DFT results

r²SCAN+rVV10 run on Mg₃CdPo₄ [No. 121] finished: E_form = -0.62 eV atom⁻¹
GGA-PBEsol run on Hf6Ti3Ta3WAl8 [Cmm2] finished: E_form = -0.32 eV atom⁻¹
r²SCAN+rVV10 run on titanium telluride TiTe₃ [No. 11] finished: E_form = -0.58 eV atom⁻¹
r²SCAN run on Mn₁₁Ge₉N₂₀ [No. 82] finished: E_form = -0.40 eV atom⁻¹
HSE06+D3 run on platinum hafnium zirconium sulfide PtHf₅Zr₆S₂₄ [No. 162] finished: E_form = -1.62 eV atom⁻¹
r²SCAN run on Cs2Se2S [Pmc21] finished: E_form = -0.99 eV atom⁻¹
r²SCAN+rVV10 run on α-GeTe finished: E_form = -0.04 eV atom⁻¹; vs lab value: formation enthalpy -49.5 kJ/mol (powder, 298 K)
r²SCAN run on double perovskite LiSr₂ReO₆ [No. 87] finished: E_form = -2.59 eV atom⁻¹
r²SCAN+rVV10 run on Ti₄Ge₂N₇ [No. 166] finished: E_form = -1.31 eV atom⁻¹
r²SCAN run on MgZnGa [P63mc] finished: E_form = -0.12 eV atom⁻¹
r²SCAN+rVV10 run on lead bismuth selenide Pb₁₂Bi₂Se₁₅ [No. 166] finished: E_form = -0.63 eV atom⁻¹
r²SCAN+U run on copper hafnium oxide Cu₃HfO₄ [No. 12] finished: E_form = -1.80 eV atom⁻¹